BaV2PdO8 (space group P-3) / vdW-DF2 / bulk modulus: 41 GPa
Ag2LaBaSb2 (space group P-3m1), using the BaLaPd2Sb2 cell parameters / DFT (PBEsol) (remark: doubtful: two programs disagree under PBEsol) / Drude plasma energy (along c): 0.613 eV / resistivity times mean free path, ρλ (along c): 276.3 10⁻¹⁶ Ω m²
CdRb2F2I2 (space group I4/mmm) / hybrid DFT (HSE06) / elastic Debye temperature: 134.8 K
A-type Y2O3 (space group P-3m1), +5.4% shear strain between [0001] and [11-20] / DFT (PBEsol) / lowest optical phonon at the zone centre (negative if imaginary): 138.0 cm⁻¹ / mean electronic relative permittivity: 4.505 / long-wavelength refractive index (mean over directions): 2.123; vs measured: unstrained Y2O3 (Ia-3): electronic permittivity 3.7 (from n squared), refractive index 1.92 (at 589 nm)
NbOI2 (space group C2/m) / r²SCAN+rVV10 (remark: doubtful) / hole mass (harmonic mean over directions): 1.411 m_e
In2NaRbSi2 (space group P4mm) / PET-MAD-S 1.6 (machine-learned potential) (remark: without LO-TO splitting) / highest zone-center phonon: 260 cm⁻¹
AgCu3Nb6 (space group Amm2), (010) in-plane biaxial strain of -2.25%, no out-of-plane cell relaxation / BLYP / density of states within about 0.2 eV of the Fermi level: 0.586 states/eV per atom
CaSr2Ba2O5 (space group Cm) / HSEsol+SOC (remark: doubtful: the cell and its end members may not have kept one structure) / energy of mixing from Sr4CaO5 and Ba4CaO5 in the I4/m structure: 22.80 meV/atom
PTeSe (space group C2/m) / PET-OMAD-S (machine-learned potential) / lowest optical phonon at the zone centre (negative if imaginary): -47.87 cm⁻¹
TiAg3LiS4 (space group P-43m) / SevenNet-0+D3(BJ) (machine-learned potential) / volume: 22.5 Å³ per atom
In2AlBi3 (space group Cm) / DFT (r2SCAN) / calculated band gap: 0.00 eV
TaCoIr2 (space group I-4m2) / DFT (PBEsol) / volume: 13.8 Å³ per atom
Nb3Ti3C4Si2 (space group P3m1) / MS1 (remark: doubtful: it includes the strain energy of another functional's geometry) / formation energy: -0.69 eV per atom
Si7Ge (space group P-43m) / DFT (r2SCAN) / highest zone-centre vibration of the computed cell: 506.6 cm⁻¹ / energy of mixing from Ge and Si in the Fd-3m structure: 4.107 meV/atom
SnSi4GeC4 (space group Cm) / DFT (r2SCAN) / volume: 13.1 Å³ per atom
RuO2 (space group P42/mnm), +5.4% shear strain between [110] and [001] / DFT (PBEsol) / phonon-limited resistivity at 300 K: 40.2 μΩ cm; vs measured: unstrained RuO2 (P42/mnm): resistivity 35.2 μΩ cm (295 K)